C4H4N2S2 (P21/c): theory against experiment

Volume: expt.: 12.24 Å³/atom (100 K, diffraction) | calculated: r2SCAN+rVV10 12.06 Å³/atom